Simulation summary

Calculations on wurtzite GaN (space group #186) with revTPSS yield a volume of 11.5 Å³ per atom. Experimentally, it has a volume of 11.52 Å³/atom (diffraction).
Calculations on InGa$_2$PSb$_2$ (space group #119) with DFT (PBEsol) yield a volume of 27.4 Å³ per atom.
With r2SCAN meta-GGA, we obtain for MgPbF$_6$ (space group #123) a volume of 17.7 Å³ per atom. Experiment gives MgPbF6 (R-3) a volume of 13.88 Å³/atom (diffraction).
With Vashishta (force field), we obtain for SiO$_2$ (space group #180) a volume of 13.3 Å³ per atom. In experiments on SiO2 (P6222), the volume is 13.23 Å³/atom (diffraction).
Calculations on LuNi$_2$B$_2$C (space group #139) (-1% equibiaxial strain in (110)) with DFT (PBE) yield a volume of 10.5 Å³ per atom.
With DFT (PBEsol), we obtain for Sn4Ge3C (space group Pm) a volume of 25.4 Å³ per atom.
With DFT (PBE), we obtain for B20 CoSi (space group #198) a volume of 10.9 Å³ per atom.
With rev-vdW-DF2, we obtain for MoReS$_4$ (space group #187) (at 2 GPa) a volume of 16.9 Å³ per atom.
Calculations on NbWSe$_2$Te$_2$ (space group #187) (uniaxially strained by -1% along [11$\bar{2}$0]) with rev-vdW-DF2 yield a volume of 23.3 Å³ per atom.
With PET-OMAD-S (machine-learned potential), we obtain for WSe3 (space group Imma) a volume of 22.3 Å³ per atom.
Calculations on TiVO4 (space group Cm) (+2% uniaxial strain along [010]) with DFT (PBE) yield a volume of 12.0 Å³ per atom.
Calculations on Fe$_3$NiB$_4$ (space group #6) with DFT (PBE) yield a volume of 8.0 Å³ per atom.
Calculations on FeCoB2 (space group Pmc21) with DFT (PBE) yield a volume of 7.9 Å³ per atom.
Calculations on chalcopyrite ZnSnSb$_2$ with WC yield a volume of 30.9 Å³ per atom.
Calculations on MnFePt$_2$ (space group #123) with PET-OMat-S (machine-learned potential) yield a volume of 12.9 Å³ per atom.
With r2SCAN meta-GGA, we obtain for Bi3SbSeTe5 (space group Cm) a volume of 34.7 Å³ per atom.